- Ni₄CoPd [Pmmm, #47]: PBEsol+SOC magnetic moment per atom 0.77 μ_B/atom
- MnMgSi [P4/nmm, #129]: HSE06 hybrid DFT magnetic moment per atom 1.36 μ_B/atom
- Mg₄Ti₅ [I4/mmm, #139]: r2SCAN meta-GGA magnetic moment per atom 0.14 μ_B/atom
- Al₅IrFe₄ [P4/mmm, #123], +1.6% biaxial strain in the (001) plane, other dimensions held: DFT (PBEsol) magnetic moment per atom 0.26 μ_B/atom
- PbFe₇ [I4/mmm, #139]: r2SCAN meta-GGA magnetic moment per atom 2.33 μ_B/atom
- NbCr₂TiO₈ [C222, #21], at 4.5 GPa: r2SCAN meta-GGA magnetic moment per atom 0.42 μ_B/atom
- PuSe2 [P4/nmm], +1.5% biaxial strain in the (001) plane: HSE06 hybrid DFT magnetic moment per atom 1.64 μ_B/atom
- Y2Co4Si3P [P4mm]: mBEEF magnetic moment per atom 0.12 μ_B/atom
- Mn₂Mo₃ [P4/mmm, #123]: r2SCAN meta-GGA (remark: doubtful) magnetic moment per atom 0.62 μ_B/atom
- Ga₂Al₂Co₂Mn [P4mm, #99]: TASK magnetic moment per atom 0.47 μ_B/atom
- cubic perovskite MnKCl₃: SCAN magnetic moment per atom 0.00 μ_B/atom
- Co9AgCu2 [P-1]: DFT (PBEsol) magnetic moment per atom 1.24 μ_B/atom
- AuFeCaSi₂ [I4̄m2, #119]: DFT (PBEsol) (remark: not the ground state) magnetic moment per atom 0.33 μ_B/atom
- CoRuSi [P4/nmm, #129], -3% biaxial strain in the (001) plane: r2SCAN meta-GGA magnetic moment per atom 0.61 μ_B/atom
- Mo₂Y₂O₇ [Fd3̄m, #227], +1.6% uniaxial strain along [001]: optPBE-vdW magnetic moment per atom 0.36 μ_B/atom
- NiCoCaGe₂ [I4̄m2, #119], -1% biaxial strain in the (001) plane: HSEsol magnetic moment per atom 0.24 μ_B/atom
- Na2AuCoO4 [Pm], -2% biaxial strain in the (100) plane: DFT (PBEsol) magnetic moment per atom 0.00 μ_B/atom
- NiCoPt [P3m1, #156]: DFT (PBEsol) magnetic moment per atom 0.93 μ_B/atom
- FeMn3Ni3 [R3m], on the lattice of FePt3Ni3: BEEF-vdW magnetic moment per atom 1.98 μ_B/atom
- infinite-layer NiLaO₂, at 10 GPa: r2SCAN meta-GGA magnetic moment per atom 0.23 μ_B/atom
- RuTiO₄ [C2/m, #12]: vdW-DF2 magnetic moment per atom 0.32 μ_B/atom
- FeRh4ZnPb2 [P4/mmm]: r2SCAN meta-GGA magnetic moment per atom 0.51 μ_B/atom
- Ru₄Fe₅Si₃ [Imm2, #44], on the lattice of Fe5Co4Si3: r2SCAN meta-GGA magnetic moment per atom 1.07 μ_B/atom
- EuNiGe3 [I4mm]: DFT (PBEsol) magnetic moment per atom 1.34 μ_B/atom; vs lab value: saturation moment per atom 1.4 μB (BaNiSn3-type tetragonal, single crystal, in a saturating field, 1.8 K, single-crystal magnetisation)